First-principles data

Calculations on Sr2La2O5 (R-3m, No. 166) with HSE yield a calculated band gap of 4.86 eV.

Calculations on Cu2MoO4 (C2/c, No. 15) with r2SCAN+U yield a calculated band gap of 1.46 eV.

With HSE06+D3, we obtain for In3P3Se4S8 (C2) a calculated band gap of 2.91 eV.

With r2SCANh, we obtain for SrCu2Si2 (I4/mmm, No. 139) a calculated band gap of 0.00 eV.

With HSE, we obtain for Pu4Ge3 (I-43d) a calculated band gap of 0.00 eV.

Calculations on Sn3GeSe4 (Pm, No. 6) with HSE yield a calculated band gap of 0.95 eV.

Calculations on BaSrSi4 (Pnma, No. 62) with HSE yield a calculated band gap of 1.19 eV.

With HSE, we obtain for Sr3BSbN2 (Pnma, No. 62) a calculated band gap of 2.18 eV.

With HSE, we obtain for LuP2O2N3 (P21/c, No. 14) a calculated band gap of 5.31 eV.

With DD-r2SCANH with spin-orbit coupling, we obtain for BaSiO3 (R-3m) a calculated band gap of 6.86 eV.

When SnS (orthorhombic layered, Pnma) is measured, the band gap is 1.15 eV (80 K, optical absorption). Calculations on SnS (Pca21, No. 29) with DD-RSH-CAM with spin-orbit coupling yield a calculated band gap of 1.28 eV.

Calculations on Ba12HgPt5O18 (P-1) with HSE yield a calculated band gap of 1.21 eV.

Calculations on MgZn5Ga3Sb3N12 (Pc, No. 7) with DD-r2SCANH with spin-orbit coupling yield a calculated band gap of 2.45 eV.

Calculations on GaTi3O8 (C2/m, No. 12) with r2SCAN+U yield a calculated band gap of 0.00 eV.

Calculations on Re5Tc2CN2 (P-6m2) with r²SCAN yield a calculated band gap of 0.00 eV.

Calculations on PrAg16Ga8Al7Se32 (P1, No. 1) with HSEsol (remark: 4f levels left out) yield a calculated band gap of 1.68 eV.